Formula  Space group  System  Functional  Remark  Result  experiment
vacancy-ordered double perovskite Cs₂TeBr₆  No. 225  -  r2SCAN  -  mean atomic volume 37.7 Å³ per atom  volume 35.85 Å³/atom (diffraction)
Cl3 Zr1  No. 193  -  optB86b-vdW  -  mean atomic volume 26.2 Å³ per atom  Cl3 Zr1 (C2/m): volume 40.84 Å³/atom (diffraction)
Bi2 O2 Se1  No. 139  -  r2SCANh  -  calculated VBM–CBM gap 1.31 eV  -
NaNO2  Imm2  -  PBE  -  formation energy -0.88 eV atom⁻¹  formation enthalpy -358.65 kJ/mol (298 K)
half-Heusler HfPtSn  -  -  vdW-DF3-opt2  -  calculated VBM–CBM gap 0.89 eV  -
chalcopyrite-type ZnGeP₂  -  -  PBE0  -  static dielectric constant κ 11.1  static permittivity 11.48 (chalcopyrite)
O3 Sc1 Sm1  No. 62  -  HSEsol  -  ion-clamped dielectric constant 4.23  -
Ba2 O15 P5 Rb1  No. 7  with r2SCAN cell and atomic positions  G0W0 from HSE06  -  calculated VBM–CBM gap 9.23 eV  -
Ba3MgNb2O9  P-3m1  -  PBE+D3  -  formation energy -3.01 eV atom⁻¹  -
ZrAu2  I4/mmm  -  RPBE  in its own antiferromagnetic order  magnetization M 0.00 μB/atom  -
Cd1 Cs1 Se3 Sm1  No. 63  -  r2SCANh  -  mean atomic volume 32.9 Å³ per atom  volume 31.66 Å³/atom (153 K, diffraction)
LiF  Fm-3m  -  B3LYP  -  calculated minimum direct band gap 11.73 eV  band gap 13.7 eV (rock salt, mostly low-temperature values)